[PET-OMAD-S (machine-learned potential)] NbSe2Te2W (P-6m2), neutral vacancy on the Se sublattice (V_Se), 24-atom cell, from the pure elements (remark: doubtful: it includes the strain energy of another functional's geometry): formation enthalpy = 2.83 eV
[rev-vdW-DF2] Mo5Se7Te3 (Cm), 2D sheet, 1 layer (remark: doubtful): electron affinity (EA) = 4.08 eV
[r²SCAN] CNNbTi (P-6m2), neutral vacancy on the N sublattice (V_N) (next to 1 Nb and 4 Ti), 36-atom cell: D(E) averaged from about 0.4 eV below to about 0.4 eV above EF = 0.454 states/eV per atom
[HSE06@PBE] Hf3S5Se (R3), 2D sheet, 2 layers: VBM depth below vacuum = 6.71 eV
[PBE] rock-salt CsF, (110) surface plane, 8.5 Å film (remark: doubtful: it includes the strain energy of another functional's geometry): surface energy γ = 0.21 J/m²
[r²SCAN] Nb2WVO8 (P2/m): D(E) averaged from about 0.4 eV below to about 0.4 eV above EF = 0.385 states/eV per atom, electron spin polarization in an energy window around EF = 33.46 %, maximum site-projected spin moment = 1.256 μ_B
[PBE0@PBE] Al2GeSiO7 (Cm), (010) surface, 3.9 Å film (remark: doubtful: the cell's symmetry or starting geometry may have kept it from a lower structure): VBM depth below vacuum = 7.45 eV
[revTPSS] Ge2O6Ti (C2), (001) surface plane, 17.6 Å film: VBM depth below vacuum = 8.17 eV
[PBEsol] P2Ta (C2/m): E_f = -0.77 eV atom⁻¹
[HSE06@PBE] Cd2SSe (P3m1), (11-20) surface plane, 8.6 Å film: electron affinity (EA) = 4.11 eV
[PBEsol] ClIPb (Pnma), Te-on-Cl substitution (Te_Cl), 1 in 8: net spin magnetisation per cell = 1 μ_B, maximum site-projected spin moment = 0.257 μ_B
[PBE+D3(BJ)] rhombohedral Sb2Se3: volume = 26.1 Å^3/atom [observed: Sb2Se3 (Pnma): volume = 26.92 Å³/atom (diffraction)]